Calculated properties

hcp Ti, +1% axial strain in the [1-100] direction | r2SCAN | calculated energy band gap: 0.0 eV [lab value: unstrained Ti (P63/mmc): band gap 0 eV (a metal, no gap)]